ZrTaSiGe (Pmm2), -0.5% biaxial strain in the (010) plane by PBEsol => volume 16.9 Å³ per atom
Li7Ni9Sb8 (Fm-3m) by PBE => volume 16.1 Å³ per atom
wurtzite AlN (P6_3mc) by PBE+D3(BJ) => volume 10.4 Å³ per atom; vs measured: volume 10.43 Å³/atom (diffraction)
alpha-CsI3Pb (Pm-3m) by PET-OMat-S (machine-learned potential) => volume 52.3 Å³ per atom; vs measured: CsI3Pb (Pnma): volume 47.46 Å³/atom (295 K, diffraction)
Ca2O4Ru (Cmce) by PET-OMat-S (machine-learned potential) => volume 12.7 Å³ per atom; vs measured: Ca2O4Ru (Pbca): volume 12.69 Å³/atom (diffraction)
AuMn (Pm-3m) by PET-OMat-S (machine-learned potential) => volume 16.6 Å³ per atom
Co3PdSi4 (R3), +2% equibiaxial strain in (10-10) by PBEsol => volume 11.6 Å³ per atom
ordered Zr0.5Ti0.5Si (Pmc2_1), uniaxial strain ∥ [001]: +0.5% by PET-OMAD-S (machine-learned potential) => volume 16.1 Å³ per atom
AgGaPdTi (F-43m) by PET-MAD-S 1.6 (machine-learned potential) => volume 15.6 Å³ per atom
HfWO4 (P21) by LDA => volume 10.5 Å³ per atom
O4TaY (P-4m2) by PBE => volume 11.6 Å³ per atom; vs measured: O4TaY (P2/c): volume 12.21 Å³/atom (diffraction)
BaO6SrTi2 (P4/mmm), uniaxial strain ∥ [110]: -0.8% by rigid-ion Morse (force field) => volume 12.4 Å³ per atom
O6Pb2TiZr (R3m) by PBEsol => volume 13.3 Å³ per atom
ordered Ga0.75Al0.25P (P3m1) by PBEsol+D3 => volume 20.3 Å³ per atom
Ti2PtNiSi4 (Pm) by PET-OMat-S (machine-learned potential) => volume 14.9 Å³ per atom
N3Nb2Ti (P-3m1) by PBEsol => volume 10.1 Å³ per atom
Heusler InMgNi2 by PBE => volume 14.8 Å³ per atom
AlMgO4Sc (R3m), uniaxial strain ∥ [11-20]: -0.8% by PBEsol => volume 10.7 Å³ per atom
ordered Sc0.75In0.25N (C2/m), -1% equibiaxial strain in (001) by PET-MAD-S 1.6 (machine-learned potential) => volume 11.5 Å³ per atom
InMo3Se3 (P6_3/m), uniaxial strain ∥ [11-20]: -1.5% by PBE => volume 22.9 Å³ per atom
ordered In0.5Al0.5Sb (R3m), uniaxial strain ∥ [0001]: -2% by CHGNet 0.3.0 (machine-learned potential) => volume 33.1 Å³ per atom
InGa4AlP6 (R3) by r2SCAN+D3(BJ) => volume 20.9 Å³ per atom
AlGa2InO6 (R3), uniaxial strain ∥ [0001]: -1% by PBE => volume 10.3 Å³ per atom
AlAsErMn2 (I4mm) by PBEsol => volume 16.3 Å³ per atom
HfN2V (P3m1) by PBE => volume 10.3 Å³ per atom
cubic O3RuSr (Pm-3m) by WC => volume 11.9 Å³ per atom; vs measured: O3RuSr (Pnma): volume 12.08 Å³/atom (diffraction)
Cl6NiOs (C2) by PBE+D3(BJ) => volume 22.1 Å³ per atom
NbTe4 (P4/mcc) by PET-OMat-S (machine-learned potential) => volume 30.0 Å³ per atom; vs measured: volume 27.67 Å³/atom (diffraction)
AuCu3-type LaPd3, -2% equibiaxial strain in (001) by PBEsol => volume 17.5 Å³ per atom; vs measured: unstrained LaPd3 (Pm-3m): volume 18.89 Å³/atom (diffraction)
GeO6Sr2Zr (Fm-3m) by MACE-MPA-0 (machine-learned potential) => volume 12.9 Å³ per atom
AlAu6F12Ga (R-3m), at a pressure of 10 GPa by PBEsol => volume 12.7 Å³ per atom
tetragonal perovskite O3PbTi by AM05 (remark: doubtful: it relaxed to a cell whose proportions differ from the given one's by over 8%) => volume 13.2 Å³ per atom; vs measured: volume 12.63 Å³/atom (diffraction)